Simulation summary

lithium thallium titanium chloride (LiTl₂TiCl₆) (R-3, no. 148), (10-10) face, film 8.0 angstroms in thickness by HSE06 => largest spin moment on one atom 0.872 μB
SrLaIr intermetallic (P3m1, no. 156), neutral La antisite on the Ir site, supercell size: 27 atoms by PBEsol => density of states within about 0.4 eV of the Fermi level 0.722 states/eV per atom
hafnium molybdenum carbide (Hf₂Mo₂C₃) (P-1, no. 2), neutral interstitial Hf, 35-site supercell, all Δμ = 0 relative to the elemental phases by HSE06 (remark: doubtful: it includes the strain energy of another functional's geometry) => defect formation energy 6.95 eV
wolframite-type magnesium molybdate, Hf substitutional on Mg, substitution level 1/4 by PBEsol => calculated widest gap near the Fermi level 2.495 eV, calculated gap between filled and empty levels 0.000 eV [measured: MgMoO4 (C2/m): optical gap 4.97 eV (the energy at which the edge's Urbach tails converge, from 100 to 500 K, by optical absorption, on a single crystal)]